First-principles data

Na₃AsF₆ [C2/m, monoclinic] was studied in r²SCAN, where its ε(0) equals 5.1.
Hf₃Pt₁₅Cu₂ [P4mm, tetragonal] was studied in PBE, where its heat of formation equals -0.67 eV per atom.
Within PBE, EuBi2O4Cl [P4/mmm] is found to have a V/N of 17.7 Å^3/atom. In experiments on EuBi2O4Cl (P4/mmm), the volume is 16.82 Å³/atom (diffraction).
Within r2SCAN+U, hexagonal CsMnF₃ [P6₃/mmc, hexagonal] is found to have a calculated band-gap energy of 4.69 eV.
MoReSi₄ [P4/mmm, tetragonal] was studied in r²SCAN, where its heat of formation equals -0.33 eV per atom.
CaCu2GeSe4 [I-42m] was studied in PBE, where its mass per unit volume equals 4.65 g/cm3 and its crystal binding energy relative to isolated atoms equals 3.52 eV per atom.
CsCH₃ [P6₃mc, hexagonal] was studied in r²SCAN, where its heat of formation equals -0.17 eV per atom.
Pb₂FeReO₆ [P4/mmm, tetragonal] was studied in r2SCAN+U, where its largest atomic magnetic moment equals 3.92 μ_B, its Js equals 0.00 T, its abs((N_↑ − N_↓)/(N_↑ + N_↓)) at EF equals 0.0 % and its energetic preference for ferromagnetism over the lowest-lying alternative ordering equals -4.1 meV per magnetic atom.
Sc₇Ni₆Sb₇ [I-4m2, tetragonal] was studied in PBE, where its V/N equals 19.8 Å^3/atom.
Within HSE06, TlSr₂Ta₃O₁₁ [P6₃/m, hexagonal] is found to have a net magnetization of 0.00 μ_B/atom.
Within PBEsol, NaCu₂P [C2/m, monoclinic] is found to have a V/N of 17.0 Å^3/atom.
Within r2SCAN+rVV10, Zn3MnTe4 [P-43m] is found to have a mass per unit volume of 5.47 g/cm3, a signed distance to the hull of all other phases (positive above) of 15 meV per atom and a crystal binding energy relative to isolated atoms of 2.84 eV per atom.
Within r²SCAN, Rb₂NiP₂ [I4/mmm, tetragonal] is found to have a heat of formation of -0.39 eV per atom.
Li₃V₄O₈ [C2/m, monoclinic] was studied in r2SCAN+U, where its largest atomic magnetic moment equals 1.47 μ_B, its Js equals 0.00 T and its energetic preference for ferromagnetism over the lowest-lying alternative ordering equals -16 meV per magnetic atom.
YH₂BO₄ [Fdd2, orthorhombic] was studied in HSE06, where its calculated band-gap energy equals 6.79 eV.
Sr(IO₃)₂ [C2/c, monoclinic] was studied in PBE, where its V/N equals 17.9 Å^3/atom. As measured, Sr(IO3)2 (P-1) has a volume of 16.06 Å³/atom (296 K, diffraction).
TmBiPo₃ [R3m, rhombohedral] was studied in optB86b-vdW, where its V/N equals 35.8 Å^3/atom.
Within HSE06, monoclinic LiVO₃ [C2/c, monoclinic] is found to have a calculated band-gap energy of 4.65 eV. In the lab, LiVO3 (C2/c) shows a band gap of 3.1 eV (powder, 295 K, diffuse reflectance).
Within HSE06, ordered ZrBr₁.₅Cl₀.₅ [P2₁/m, monoclinic] is found to have a calculated band-gap energy of 1.03 eV.
Within r²SCAN, LaPt₂Al₃ [Cmcm, orthorhombic] is found to have a mass per unit volume of 8.82 g/cm3, a signed distance to the hull of all other phases (positive above) of 99 meV per atom, a crystal binding energy relative to isolated atoms of 5.37 eV per atom and a density of states at the Fermi energy of 0.40 per eV per atom.
Within r²SCAN, NaFe₃Pd₄ [Pmmm, orthorhombic] is found to have a largest atomic magnetic moment of 3.39 μ_B, a Js of 1.10 T and an abs((N_↑ − N_↓)/(N_↑ + N_↓)) at EF of 67 %.
Within PBEsol, AgIO₃ [C2, monoclinic] is found to have a heat of formation of -0.26 eV per atom. Experimentally, AgIO3 (Pca21) has a formation enthalpy of -171.1 kJ/mol (298 K).
Within PBE, Tm₃Sc₄S₈ [P4/mmm, tetragonal] is found to have a B0 of 87 GPa.
Within r²SCAN, Na₅Cr₂Nb₃O₁₀ [P-6m2, hexagonal] is found to have a mass per unit volume of 5.13 g/cm3, a signed distance to the hull of all other phases (positive above) of 14 meV per atom and a crystal binding energy relative to isolated atoms of 5.38 eV per atom.